compound	symmetry	case	theory	atomic volume [Å³ per atom]	experimental value
Cu1 Hf1 Pd1 Si2	I-4m2	-	LDA	14.3	-
Hf1 S1 Se1	P3m1	-	LDA	22.0	-
Ba1 Cd1 O2	R-3m	-	r²SCAN	16.6	Ba1 Cd1 O2 (Pnma): volume 16.86 Å³/atom (diffraction)
CaZnOS	P63mc	+0.75% uniaxial strain along [11-20]	SCAN+rVV10	17.1	-